Experimentally, unstrained BaTiO3 (P4mm) has a smallest direct gap of 3.05 eV (298 K, optical absorption). rhombohedral barium titanate (under uniaxial strain of -4.5% in the [0001] direction) was studied in GW (G0W0@PBEsol), where its calculated smallest direct gap equals 3.538 eV.

Within HSE06, tetragonal Pb2HfTiO6 (P4mm) is found to have a calculated band gap of 3.78 eV.

hexagonal LiAgB2 (P-6m2) (under an applied pressure of 6 GPa) was studied in PBE, where its density of states within about 0.2 eV of the Fermi level equals 0.147 states/eV per atom.

rhombohedral Co2CuAl2 (R-3m) (-3.6% (0001) biaxial strain) was studied in PBE (remark: doubtful), where its magnetic moment equals 0.48 μB/atom.

Within PBE, Ni3Ga2Sb2 (C2/m) (+3% uniaxial strain along [100], other dimensions held) is found to have a mean distance to the nearest neighbour of 2.465 Å, a shortest distance from Ga to its first shell of neighbours of 2.418 Å and a longest distance from Ga to its first shell of neighbours of 2.497 Å.

In the lab, TiCl4 (P21/c) shows a volume of 29.62 Å³/atom (150 K, diffraction). Within PET-OMAD-S+D3(BJ) (machine-learned potential), monoclinic TiCl4 (titanium tetrachloride) (P2/c) is found to have a volume of 23.0 Å³/atom.

Within CHGNet 0.3.0 (machine-learned potential), orthorhombic CaZrO2Se (Amm2) is found to have a volume of 18.6 Å³/atom.

orthorhombic BaSnHf2O6 (Pmm2) was studied in r2SCAN, where its longest distance from O to its first shell of neighbours equals 2.176 Å.

Within r2SCAN, monoclinic Hf2Ti3Mo3N8 (Pm) (under an applied pressure of 10 GPa) is found to have a density of states within about 0.4 eV of the Fermi level of 0.351 states/eV per atom.

cubic Fe3Zn (Fm-3m) (under an applied pressure of 5 GPa) was studied in PBEsol, where its density of states within about 0.2 eV of the Fermi level equals 1.046 states/eV per atom, its mean Fermi velocity equals 2.012 10⁵ m/s, its spin polarisation near the Fermi level equals -56.16 % and its largest spin moment on one atom equals 2.255 μB.

Within PBE, orthorhombic Ti3WSi8 (Amm2) (under uniaxial strain of -1% in the [100] direction) is found to have a longest distance from Ti to its first shell of neighbours of 2.832 Å and a mean transverse strain of 0.338 %.

Within PBE, monoclinic Zr4Si5P3 (Pm) is found to have a density of states within about 0.4 eV of the Fermi level of 0.358 states/eV per atom.